[r2SCAN+rVV10] Fr2TlInCl6 (space group Fm-3m): cell volume per atom = 33.4 Å^3/atom
[r2SCAN meta-GGA] Ca2PtInO6 (space group P2_1/c): cell volume per atom = 12.2 Å^3/atom
[r2SCAN meta-GGA] Tl3Al13S21 (space group Cm): cell volume per atom = 23.3 Å^3/atom [experiment: volume = 22.85 Å³/atom (295 K, diffraction)]
[r2SCAN meta-GGA] ZrCu2Zn (space group P6_3/mmc): cell volume per atom = 15.1 Å^3/atom [experiment: ZrCu2Zn (Fm-3m): volume = 14.75 Å³/atom (diffraction)]
[r2SCAN meta-GGA] CuCdRhF6 (space group P4_2nm): cell volume per atom = 13.2 Å^3/atom
[r2SCAN meta-GGA] RhCu3 (space group C2/m): cell volume per atom = 12.2 Å^3/atom
[r2SCAN meta-GGA] CsAu(N3)4 (space group C2/c): cell volume per atom = 17.2 Å^3/atom
[r2SCAN+U] FrPu2Cl6 (space group C2/m): cell volume per atom = 40.3 Å^3/atom
[r2SCAN meta-GGA] La6SnSb (space group P4/mmm): cell volume per atom = 31.8 Å^3/atom
[r2SCAN meta-GGA] Fe3Pt (space group Pmmm): cell volume per atom = 13.0 Å^3/atom [experiment: Fe3Pt (Pm-3m): volume = 14.49 Å³/atom (diffraction)]
[r2SCAN meta-GGA] Li4BeCl6 (space group Cc): cell volume per atom = 20.3 Å^3/atom
[r2SCAN+rVV10] CsRb2HTe (space group P4/mmm): cell volume per atom = 36.1 Å^3/atom
[r2SCAN meta-GGA] ZrNiPt2 (space group I4/mmm): cell volume per atom = 15.3 Å^3/atom
[r2SCAN meta-GGA] sodium sulfocyanate (space group Pnma): cell volume per atom = 18.8 Å^3/atom [experiment: volume = 19.36 Å³/atom (diffraction)]
[r2SCAN meta-GGA] Gd3Os (space group Pnma): cell volume per atom = 27.3 Å^3/atom
[r2SCAN meta-GGA] Y2Pd4SnGe3 (space group P-4m2): cell volume per atom = 19.0 Å^3/atom